Calculated properties

Q: What does DFT-r2SCAN give for In6NPSb4 (space group Pmm2)?
A: The average DOS within approximately ±0.4 eV of the Fermi level is 0.095 states/eV per atom.

Q: What does RPA@r2SCAN give for CdSnTeO6 (space group P312)?
A: The formation energy from the elements is -1.5 eV/atom.

Q: What does DFT-r2SCAN give for CaF2-type cobalt disilicide ([110]–[001] shear strain: +2.25%)?
A: The lowest ω_opt(Γ) (< 0 if imaginary) is 333.4 1/cm.

Q: What does DFT (LDA) give for Sc3AsSe3Te3 (space group R3m) (remark: doubtful: the gap is so narrow that the bands may be crossed or inverted)?
A: The calculated band gap is 0.1 eV.

Q: What does HISS give for Rh2ZnIn (space group P4/mmm) ((110) plane strained biaxially by -2%)?
A: The average DOS within approximately ±0.2 eV of the Fermi level is 0.233 states/eV per atom, the Fermi-surface average of vF is 8.566 10⁵ m/s, the total energy per atom referenced to zero strain is 14.26 meV/atom and the half-trace of the in-plane stress tensor (compression negative) is -8.152 GPa.

Task: estimate the DFT-PBEsol result for BeCu2Cl4 (space group I-42m) (at 16 GPa).
Answer: static dielectric constant 6

Q: What does DFT-r2SCAN give for mercury telluride (space group P6_3/mmc) (at the lattice parameters of PbTe)?
A: The nearest-neighbor distance averaged over all atoms is 3.288 Å and the average Hg-site bond length (6 nearest neighbors) is 3.288 Å.

Task: estimate the DFT-r2SCAN result for LaY3O4F4 (space group I4mm).
Answer: electron band mass 1.57 m₀

Task: estimate the r2SCAN+D3(BJ) result for Hf6Te3Se (space group Amm2).
Answer: formation energy from the elements -0.8 eV/atom

Q: What does DFT-PBEsol give for Au7Ga (space group Fm-3m)?
A: The formation energy from the elements is 0.0 eV/atom.

Q: What does DFT-r2SCAN give for MgIrNiGa (space group I-4m2)?
A: The average DOS within approximately ±0.4 eV of the Fermi level is 0.377 states/eV per atom.

Task: estimate the DFT-PBEsol result for Mg2ZnCdS4 (space group I-4).
Answer: directional harmonic mean hole mass ⟨1/mh*⟩⁻¹ 0.510 m₀, G_Hill 20.78 GPa, polycrystalline Young's modulus (Hill) 56.17 GPa, second-order elastic constant C11 78.63 GPa and second-order elastic constant C12 54.68 GPa

Task: estimate the DFT-PBEsol result for scandium niobate (space group P2/c) (at the lattice parameters of AlNbO4).
Answer: calculated Eg^dir 3.351 eV
Measurements on unstrained ScNbO4 (monoclinic wolframite-type, P2/c) find a band gap of 4.8 eV (powder, UV-vis diffuse reflectance).

Q: What does SCAN give for NbNiCuAl (space group F-43m) (at the lattice parameters of ZrNiCuAl)?
A: The net magnetization is 0.0 μB per atom.

Q: What does DFT-PBEsol give for LaLuV2O8 (space group I-4m2)?
A: The lowest ω_opt(Γ) (< 0 if imaginary) is 73.24 1/cm, the relative permittivity εr (electronic contribution, averaged over directions) is 4.385, the isotropically averaged refractive index n(λ → ∞) is 2.094 and the birefringence (ne − no) is 0.210.

Q: What does v2-sregTM give for VPd2 (space group Cmcm) (at the lattice parameters of VCu2)?
A: The calculated band gap is 0.0 eV.

Q: What does DFT-HSE06 give for Nb3Mo2Co (space group P4/mmm)?
A: The average DOS within approximately ±0.2 eV of the Fermi level is 0.527 states/eV per atom, the G_Hill is 55.36 GPa, the polycrystalline Young's modulus (Hill) is 153.4 GPa, the second-order elastic constant C11 is 396.3 GPa, the second-order elastic constant C12 is 163.2 GPa and the second-order elastic constant C13 is 121.9 GPa.

Q: What does DFT-r2SCAN give for Sr2Zn3CdO6 (space group C2) (remark: doubtful)?
A: The directional harmonic mean hole mass ⟨1/mh*⟩⁻¹ is 1.108 m₀.

Task: estimate the DFT-PBEsol result for BeZn3Se2Te2 (space group Pmm2).
Answer: average volume per atom 24 Å³ per atom

Q: What does vdW-DF2 give for Cs3SO4H (space group P-43m) (on the lattice of Cs3SO4F)?
A: The lowest ω_opt(Γ) (< 0 if imaginary) is -35.16 1/cm.

Q: What does AM05 give for BaAuSn (space group P-6m2)?
A: The average DOS within approximately ±0.2 eV of the Fermi level is 0.507 states/eV per atom and the Fermi-surface average of vF is 4.832 10⁵ m/s.

Q: What does DFT-r2SCAN give for Ni5Ag3 (space group Cmmm)?
A: The average volume per atom is 13 Å³ per atom.

Task: estimate the HSE06+D3(BJ) result for VWSe3Te (space group P3m1).
Answer: calculated band gap 0.3 eV

Q: What does DSH give for Lu2CrO6 (space group I-42m) ([110]–[001] shear strain: +4.5%)?
A: The calculated Eg^dir is 5.092 eV.

Q: What does SevenNet-0+D3(BJ) (machine-learned potential) give for BaAl2B2O7 (space group R32)?
A: The formation energy from the elements is -2.9 eV/atom.

Q: What does DFT-HSE06 give for InGaAsP (space group P-4m2)?
A: The calculated band gap is 1.2 eV.

Task: estimate the DFT-PBEsol result for Cs4TlBr5 (space group I4) (-0.5% biaxial strain in the (001) plane) (remark: without LO-TO splitting).
Answer: highest-frequency Γ mode without LO–TO splitting 89 1/cm

Task: estimate the DFT-PBEsol result for Ba2Cd2As2O (space group I4/mmm) (at the lattice parameters of Ba2Mg2As2O).
Answer: average DOS within approximately ±0.2 eV of the Fermi level 0.049 states/eV per atom

Q: What does DFT-PBEsol give for cadmium gallate (space group Imma)?
A: The electron band mass is 0.18 m₀.

Q: What does DFT-PBEsol give for tetragonal yttrium dicarbide (space group I4/mmm)?
A: The formation energy from the elements is -0.2 eV/atom.
In experiments on YC2 (I4/mmm), the formation enthalpy is -26 kcal/mol (298.15 K).

Q: What does DFT-r2SCAN give for Ra2LaSbO6 (space group R-3) (-0.75% uniaxial strain along [11-20]) (remark: doubtful: the reference from which the result counts may be unsound)?
A: The total energy per atom referenced to zero strain is -0.052 meV/atom.

Q: What does DFT-PBEsol give for Cs2HgSe (space group Fm-3m) (remark: doubtful)?
A: The directional harmonic mean hole mass ⟨1/mh*⟩⁻¹ is 0.878 m₀.